First-principles data

Task: estimate the rev-vdW-DF2 result for spinel manganese ferrite in Fd-3m.
Answer: isotropic shear modulus 49.7 GPa, Young's modulus of a randomly oriented polycrystal 135 GPa, Poisson's ratio (polycrystalline average) 0.357, elastic modulus C11 202 GPa, elastic modulus C12 136 GPa and elastic modulus C13 136 GPa

Experiment gives Al2Fe3Si3O12 (Ia-3d) a shear modulus of 95.4 GPa (almandine), a Young's modulus of 241.8 GPa (almandine), a Poisson's ratio of 0.27 (almandine, 298 K, average over crystal directions), a C11 of 304.8 GPa (almandine garnet, single crystal, 293 K, natural garnet) and a C12 of 112.3 GPa (almandine garnet, single crystal, 293 K, natural garnet).
Q: What does HSEsol give for almandine (Al2Fe3Si3O12)?
A: The isotropic shear modulus is 90.0 GPa, the Young's modulus of a randomly oriented polycrystal is 233 GPa, the Poisson's ratio (polycrystalline average) is 0.292, the elastic modulus C11 is 320 GPa, the elastic modulus C12 is 120 GPa and the elastic modulus C13 is 120 GPa.

Task: estimate the RPBE result for BiMn2O5 in Pbam.
Answer: isotropic shear modulus 61.3 GPa, Young's modulus of a randomly oriented polycrystal 155 GPa, Poisson's ratio (polycrystalline average) 0.264, elastic modulus C11 122 GPa, elastic modulus C12 83.3 GPa and elastic modulus C13 54.1 GPa

In experiments on TiC (Fm-3m), the shear modulus is 186 GPa (face centered cubic), the Young's modulus is 430 GPa (298 K), the Poisson's ratio is 0.188 (298 K), the C11 is 500 GPa and the C12 is 110 GPa (single crystal).
Q: What does r2SCAN+rVV10 give for rock-salt titanium carbide?
A: The isotropic shear modulus is 196 GPa, the Young's modulus of a randomly oriented polycrystal is 472 GPa, the Poisson's ratio (polycrystalline average) is 0.206, the elastic modulus C11 is 543 GPa, the elastic modulus C12 is 130 GPa and the elastic modulus C13 is 130 GPa.

Task: estimate the optB88-vdW result for η-Ni3Ti.
Answer: isotropic shear modulus 96.2 GPa, Young's modulus of a randomly oriented polycrystal 248 GPa, Poisson's ratio (polycrystalline average) 0.290, elastic modulus C11 336 GPa, elastic modulus C12 135 GPa and elastic modulus C13 117 GPa

Task: estimate the MS2 result for Mg7Si4O14(OH)2 in C2.
Answer: isotropic shear modulus 94.5 GPa, Young's modulus of a randomly oriented polycrystal 233 GPa and Poisson's ratio (polycrystalline average) 0.235

Task: estimate the revPBE+D3 result for bertrandite Be4Si2O9H2.
Answer: isotropic shear modulus 76.7 GPa, Young's modulus of a randomly oriented polycrystal 169 GPa, Poisson's ratio (polycrystalline average) 0.101, elastic modulus C11 201 GPa, elastic modulus C12 5.4 GPa and elastic modulus C13 19.6 GPa

When SrF2 (Fm-3m) is measured, the shear modulus is 35 GPa (298 K, ultrasonic pulse superposition), the Young's modulus is 90 GPa (cubic, polycrystal, 293 K), the Poisson's ratio is 0.29 (cubic, 293 K, polycrystal average from single-crystal data), the C11 is 125 GPa (single crystal, 298 K, adiabatic) and the C12 is 45 GPa.
Task: estimate the r2SCANh result for strontiofluorite (strontium fluoride).
Answer: isotropic shear modulus 36.0 GPa, Young's modulus of a randomly oriented polycrystal 93.2 GPa, Poisson's ratio (polycrystalline average) 0.294, elastic modulus C11 129 GPa, elastic modulus C12 48.4 GPa and elastic modulus C13 48.4 GPa

When SmS (Fm-3m) is measured, the shear modulus is 36.5 GPa (NaCl type, polycrystal), the Young's modulus is 88.18 GPa (NaCl type, polycrystal), the Poisson's ratio is 0.208 (NaCl type, polycrystal), the C11 is 120 GPa (cubic) and the C12 is 11 GPa (cubic).
Task: estimate the r2SCAN+rVV10 result for rock-salt SmS in Fm-3m (4f electrons in the valence).
Answer: isotropic shear modulus 43.5 GPa, Young's modulus of a randomly oriented polycrystal 105 GPa, Poisson's ratio (polycrystalline average) 0.210, elastic modulus C11 163 GPa, elastic modulus C12 9.5 GPa and elastic modulus C13 9.5 GPa

As measured, YAl2 (Fd-3m) has a C11 of 171 GPa.
Q: What does r2SCAN0 give for YAl2 in Fd-3m?
A: The isotropic shear modulus is 78.1 GPa, the Young's modulus of a randomly oriented polycrystal is 181 GPa, the Poisson's ratio (polycrystalline average) is 0.160, the elastic modulus C11 is 202 GPa, the elastic modulus C12 is 31.9 GPa and the elastic modulus C13 is 31.9 GPa.

Task: estimate the r2SCAN+D4 result for monoclinic CaSi2O5.
Answer: isotropic shear modulus 73.7 GPa, Young's modulus of a randomly oriented polycrystal 195 GPa, Poisson's ratio (polycrystalline average) 0.323, elastic modulus C11 282 GPa, elastic modulus C12 93.0 GPa and elastic modulus C13 97.3 GPa

Task: estimate the r2SCAN meta-GGA result for chalcopyrite copper gallium sulfide.
Answer: isotropic shear modulus 39.4 GPa, Young's modulus of a randomly oriented polycrystal 103 GPa, Poisson's ratio (polycrystalline average) 0.301, elastic modulus C11 117 GPa, elastic modulus C12 68.5 GPa and elastic modulus C13 70.2 GPa